Calculated properties

Br3 Rb1 Ti1 [P63/mmc, hexagonal], (11-20) biaxial strain, ε_∥ = -2.4%, ε_⊥ = 0 / OFR2 / density of states N(E) averaged over approximately E_F ± 0.2 eV: 0.444 states/eV per atom
H2 K1 O3 P1 Se1 [Cm, monoclinic], +2.4% [100]/[010] shear strain / HSE06@PBE / computed E_g^dir: 5.162 eV
Y2Co4Si3P [P4mm], no spin / DFT-PBEsol / unit-cell parameter a: 3.812 angstrom / lattice parameter c: 9.594 angstrom / mass per unit volume: 6.298 g/cm3 / mean NN distance: 2.379 angstrom
Co1 Ge1 Mo2 [F-43m, cubic] / DFT-r2SCAN / V/N: 14.1 Å^3/atom
Mn1 V2 [P-3m1, trigonal] / PET-OMat-S (machine-learned potential) / Voigt–Reuss–Hill shear modulus: 68.54 GPa / Young's modulus E in the Hill approximation: 185.5 GPa / elastic stiffness c11: 294.7 GPa / elastic stiffness c12: 155.7 GPa / elastic stiffness c13: 180.3 GPa / elastic stiffness c33: 275.8 GPa
Ta4Au [Fmmm] / DFT-PBEsol / V/N: 17.5 Å^3/atom
Br6 Ir1 Zn1 [R-3, rhombohedral] / DFT-r2SCAN / mass per unit volume: 6.059 g/cm3 / mean NN distance: 2.508 angstrom / unit-cell parameter a: 6.388 angstrom / lattice parameter c: 17.14 angstrom / avg. NN distance at the Br site (2 neighbors): 2.560 angstrom
Mn1 Nb7 [I4/mmm, tetragonal] / HSEsol (remark: without LO-TO splitting) / highest phonon wavenumber at q = 0 (without LO–TO splitting): 258 1/cm
B6 P5 Sb1 [Cm, monoclinic] / mTASK / m_h* (harmonic average over directions): 0.248 m₀
Co3 Ga1 [I4/mmm, tetragonal] / DFT-PBEsol (remark: doubtful) / lattice parameter c: 6.802 angstrom
HgWO4 [I41/a] / DFT-r2SCAN / m_e*: 0.57 m₀
Nb1 S5 Te1 W2 [Cm, monoclinic], (010) biaxial strain, ε = -0.5% / rev-vdW-DF2 / density of states N(E) averaged over approximately E_F ± 0.2 eV: 0.395 states/eV per atom / E_strain: 0.490 meV atom⁻¹ / average in-plane normal stress (+ tensile, − compressive): -0.626 GPa
C6HBr2N3O6 [C2], at 1.5 GPa / G0W0+BSE / binding energy of the lowest zero-momentum exciton: 2.826 eV / first bright exciton energy E_X: 3.749 eV
CH7Ga3O [P-1, triclinic], (010) biaxial strain, ε = -2.4% / HSE06+D3(BJ) / computed E_g^dir: 3.742 eV
Ni7 Pd5 Sc2 Ti2 [I-42m, tetragonal], (001) biaxial strain, ε_∥ = +3%, ε_⊥ = 0 / DFT-PBEsol / density of states N(E) averaged over approximately E_F ± 0.4 eV: 0.835 states/eV per atom / E_strain: 26.62 meV atom⁻¹ / average in-plane normal stress (+ tensile, − compressive): 10.37 GPa
Rh [Fm-3m], +2.4% uniaxial strain along [111] / revTPSS / computed bandgap energy: 0.00 eV; vs experiment: unstrained Rh (Fm-3m): band gap = 0 eV (a metal, no gap)